Computed values

1. gamma-copper(I) bromide, under 2 GPa pressure: MACE-MPA-0+D3(BJ) (machine-learned potential) volume per atom 21.5 Å³ per atom; vs experimental value: CuBr (F-43m) at ambient pressure: volume 23.03 Å³/atom (diffraction)
2. La2Ru2GeSi in P4mm, no. 99: PET-MAD-S 1.6 (machine-learned potential) volume per atom 21.8 Å³ per atom
3. Cs2TlVSe4 in I-42m, no. 121, -1.5% [110] uniaxial strain: HSE volume per atom 36.7 Å³ per atom
4. LiCaCl3 in R3c, no. 161: HSE volume per atom 23.7 Å³ per atom
5. RbSc2Cl7 in Cmmm: r²SCAN volume per atom 26.4 Å³ per atom
6. GeBiTe3 in P-31m, no. 162: MACE-MPA-0+D3(BJ) (machine-learned potential) volume per atom 32.4 Å³ per atom
7. Cs2Ag2HfSe3S in P1, no. 1: GGA-PBEsol volume per atom 29.8 Å³ per atom
8. Mg2PtSi2 in P4/mbm, no. 127: mBEEF volume per atom 16.4 Å³ per atom
9. Al2Ga3P3Se3 in Pm, no. 6: MACE-MPA-0 (machine-learned potential) volume per atom 23.0 Å³ per atom
10. NaAg2YCl6 in R-3, no. 148: r²SCAN volume per atom 26.0 Å³ per atom
11. LaAgZnIn in F-43m: vdW-DF3-opt2 volume per atom 22.4 Å³ per atom
12. YAl2 (yttrium dialuminide) in P6/mmm, no. 191: MS-B86bl volume per atom 21.3 Å³ per atom
13. AgBO2 (silver metaborate) in C2/c, no. 15: HSE06+D3 volume per atom 12.3 Å³ per atom
14. La2CuNiSb2 in P-6m2, no. 187: PET-OMat-S (machine-learned potential) volume per atom 24.4 Å³ per atom
15. InAu2ZnGa in P3m1: BEEF-vdW volume per atom 22.1 Å³ per atom
16. TiB2 (titanium diboride) in I4_1/amd, no. 141: vdW-DF3-opt2 volume per atom 8.4 Å³ per atom; vs experimental value: TiB2 (P6/mmm): volume 8.55 Å³/atom (diffraction)
17. V2CuCS2 in P3m1, no. 156: HSE volume per atom 12.5 Å³ per atom
18. Zr4BN3 in Pm-3m, no. 221: r²SCAN+SOC volume per atom 12.6 Å³ per atom
19. Cu2SO in Fmmm, no. 69: MS1 volume per atom 14.4 Å³ per atom
20. KAgC2 in P4/mmm, -1.5% biaxial strain in the (110) plane: r²SCAN volume per atom 23.3 Å³ per atom
21. CdS in P63mc, at 3 GPa: Stillinger-Weber (force field) volume per atom 23.7 Å³ per atom; vs experimental value: CdS (F-43m) at ambient pressure: volume 24.81 Å³/atom (diffraction)
22. Rb2CdF6 in Fm-3m, no. 225: GGA-PBEsol volume per atom 17.7 Å³ per atom
23. CsLiTeBr5Cl in P1, no. 1: GGA-PBEsol volume per atom 36.8 Å³ per atom
24. Ba2PtAu in Amm2, at 1.5 GPa: HSE volume per atom 30.8 Å³ per atom